First-principles data

PBEsol predicts that Cu2GeHgSe3Te in Cm has a volume of 24 Å³/atom.
rMGGAC predicts that CrPtGa in P3m1 has a magnetic moment of 1.4 μB/atom.
r2SCAN predicts that CeCoGeH in P4/nmm (-2.4% isotropic strain within the (110) plane) has a lattice constant a of 3.951 Å, a lattice constant c of 7.247 Å, a density of 8.011 g/cm³, a mean distance to the nearest neighbour of 2.344 Å, a shortest distance from Co to its first shell of neighbours of 2.340 Å and a longest distance from Co to its first shell of neighbours of 2.340 Å. When unstrained CeCoGeH (P4/nmm) is measured, a = 4.04, c = 7.735 Å (diffraction).
LDA predicts that CoNiAl2 in I4/mmm (remark: doubtful: it includes the strain energy of another functional's geometry) has a formation energy of -0.7 eV/atom.
r2SCAN predicts that Au2PdY4Zn in R-3m has a volume of 23 Å³/atom.
LDA predicts that CaO4Sr in C2 (remark: doubtful: it includes the strain energy of another functional's geometry) has a formation energy of -2.3 eV/atom.
PBEsol gives Ge6Si3C in I-4m2 a volume of 20 Å³/atom.
OFR2 gives CuGeSbSe in R3m (on the lattice of CuGeAsSe) a density of states within about 0.2 eV of the Fermi level of 0.095 states/eV per atom.
r²SCAN+rVV10 predicts that MoNb2Se3Te3 in P3m1 has a density of states within about 0.2 eV of the Fermi level of 0.599 states/eV per atom.
rev-vdW-DF2 predicts that CaO2PbS2Zn2 in P3m1 has a calculated smallest direct gap of 2.263 eV.
SCAN predicts that GeIrPtSi in Pm (remark: doubtful: it includes the strain energy of another functional's geometry) has a formation energy of -0.7 eV/atom.
HISS predicts that Fe3Pt2Rh in P3m1 has a calculated band gap of 0.0 eV.